Calculated properties

Mn1 Ta2 W3 (R-3m, #166); DFT-HSE06; calculated bandgap energy: 0.00 eV
LiYCl4 (C2/m); PET-MAD-S 1.6+D3(BJ) (machine-learned potential); polycrystalline shear modulus in the Voigt-Reuss-Hill approximation: 10.15 GPa; polycrystalline Young's modulus (Hill): 25.61 GPa; VRH Poisson's ratio: 0.262
ordered In0.5Ga0.5S (I4/mcm, #140); PET-OMAD-S (machine-learned potential); volume per atom: 22.1 Å3/atom
hcp Co (P63/mmc), +1% uniaxial strain along [1-100]; PBEsol+DMFT; calculated bandgap energy: 0.00 eV [measured: unstrained Co (P63/mmc): band gap = 0 eV (a metal, no gap)]
Ag1 Ga1 Mg2 (R3m, #160); DFT-r2SCAN; theoretical density: 4.987 g/cm³; average nearest-neighbor distance: 2.880 Å; unit-cell parameter a: 3.101 Å; c-axis length: 27.12 Å; average Mg-site bond length (12 nearest neighbors): 2.993 Å
ordered Zr0.75Ti0.25O2 (P-43m, #215), (001) biaxial strain, ε = -0.8%; DFT-PBEsol; lowest zone-center optical phonon frequency (negative if imaginary): 141.4 cm^-1; one-third of the trace of the high-frequency dielectric tensor: 5.852; long-wavelength refractive index n∞ averaged over polarisation directions: 2.419; birefringence (ne − no): -0.003
Ti3SeO5 (P31m); rVV10; volume per atom: 15.2 Å3/atom
ordered ScSi0.5Ge0.5 (Pm, #6); mBEEF (remark: doubtful: it includes the strain energy of another functional's geometry); alloy formation enthalpy from the Cmcm parent compounds ScSi and ScGe: 14.30 meV/atom